Crystal & Space group & System & experiment & Theory & Remark & Result \\
\hline
Ni3FeS4 & C2/m & - & - & DFT (r2SCAN) & - & average volume per atom 14.4 Å^3/atom \\
monoclinic CdSbAs & C2 & - & - & G0W0 with spin-orbit coupling & - & calculated band gap E$_g$ 0.59 eV \\
orthorhombic Rb$_2$AgAs & Cmcm & - & - & HSE06 with spin-orbit coupling & - & difference between the direct and fundamental band gaps (HSE06+SOC) 0.00 eV; HSE06 band gap reduction due to spin-orbit coupling 0.00 eV \\
C5H10N2F2 & C2/c & - & - & r2SCAN+rVV10 & - & B$_0$ 12 GPa \\
tetragonal MgZn$_3$O$_4$ & I4/mmm & - & - & DFT (r2SCAN) & - & magnetic moment per atom 0.00 μ_B/atom \\
orthorhombic CdAsP & Pna2$_1$ & - & - & hybrid DFT (HSE06) & - & calculated smallest valence-to-conduction band separation at the same k-point 1.90 eV; calculated E$_g$^SOC 1.84 eV; mass density 4.76 g cm⁻³; E$_{hull}$ (compound itself excluded from the hull) 24 meV atom⁻¹ \\
rock-salt HfC & Fm-3m & - & work function 4.63 eV & r2SCAN, for its lowest face & - & γ$_s$ 1.86 J m-2; WF 4.16 eV \\
cubic Cu$_6$CrO$_8$ & Fm$\bar{3}$m & - & - & DFT (r2SCAN) & - & magnetic moment per atom 0.13 μ_B/atom \\
LiBiF4 & I41/a & - & - & DFT (r2SCAN) & - & magnetic moment per atom 0.00 μ_B/atom \\
orthorhombic BaCaSn & Pnma & - & - & DFT (r2SCAN) & - & magnetic moment per atom 0.00 μ_B/atom \\
monoclinic Na$_2$Cu(SO$_4$)$_2$·6H$_2$O & P2$_1$/c & - & volume 10.97 Å³/atom (291 K, diffraction) & r2SCAN+U+rVV10 & - & average volume per atom 9.4 Å^3/atom \\
Fe3Co & P4/mmm & - & Fe3Co (phase not stated): saturation moment per atom 2.5 μB (approximate peak value of Fe-Co alloys near this composition) & DFT (r2SCAN) & - & magnetic moment per atom 2.47 μ_B/atom \\
rhombohedral CaZrP$_2$ & R$\bar{3}$m & - & - & DFT (r2SCAN) & - & G 59 GPa; tensile modulus 144 GPa \\
orthorhombic Rb$_3$CoI$_5$ & Pnma & - & - & r2SCAN+U+rVV10 & - & magnetic moment per atom 0.00 μ_B/atom \\
VMn2B4 & Immm & - & - & PBEsol+DMFT at 600 K with a fixed double counting & - & relative DMFT spectral weight of the magnetic ions at the poorer gap edge (taken as 0 for no gap or a gap set by a wide band) 0.00 % \\
orthorhombic RbDy$_2$CuSe$_4$ & Cmcm & - & - & hybrid DFT (HSE06) & 4f levels left out & calculated band gap E$_g$ 1.73 eV \\
Nb3N2 & R-3c & (11-20) surface & - & DFT (r2SCAN) & - & surface formation energy 2.69 J m-2 \\
alpha-Sn2P2O7 & P21/c & - & - & r2SCANh & - & calculated band gap E$_g$ 4.48 eV \\
orthorhombic CaTi$_3$O$_7$ & Pnma & - & - & r2SCAN+DMFT at 600 K & - & relative contribution of one type of magnetic ion to the states at the poorer band edge (DMFT) 0.00 % \\
monoclinic magnesium tetraphosphide (110) surface & P2$_1$/c & - & - & DFT (r2SCAN) & - & surface formation energy 0.84 J m-2 \\
rhombohedral yttrium(III) sulfide & R$\bar{3}$c & - & Y2S3 (P21/m): formation enthalpy -1180 kJ/mol (298 K), cohesive energy 5.91 eV per atom (heats of formation) & the RPA on formation and cohesion (on r2SCAN's orbitals) & - & ΔE$_f$^RPA -2.40 eV per atom; cohesive energy E$_{coh}$ from ACFDT-RPA 5.75 eV per atom \\
monoclinic Cu$_2$CdSiSeS$_3$ & Cm & - & - & DFT (r2SCAN) & - & calculated smallest valence-to-conduction band separation at the same k-point 1.24 eV \\
orthorhombic rubidium pentafluoroantimonate & Cmcm & - & - & DFT (r2SCAN) & - & G 13 GPa; tensile modulus 34 GPa \\
MoAlB MAB phase & - & - & formation enthalpy -132 kJ/mol, or -0.456 eV/atom (layered orthorhombic MoAlB, ceramic, 298 K, thermal analysis and calorimetry with literature data for MoB and Al) & DFT (r2SCAN) & - & ΔH$_f$ -0.48 eV per atom \\